- CaCoGe [P4/nmm, #129], under 6 GPa: r2SCAN+rVV10 calculated band gap 0.00 eV
- TiCu<sub>2</sub>Al [P4/mmm, #123], P4/mmm ordering, 33% unlike pairs: DFT (PBEsol) V/N 13.4 Å³/atom; vs measured: TiCu2Al (Fm-3m): volume 13.66 Å³/atom (diffraction)
- LaSH [P-6m2]: DFT (PBEsol) (remark: without LO-TO splitting) highest-frequency Γ mode without LO–TO splitting 1133 cm-1
- BaRhAsO<sub>6</sub> [P-31c, #163]: MACE-MPA-0 (machine-learned potential) (remark: without LO-TO splitting) highest-frequency Γ mode without LO–TO splitting 630 cm-1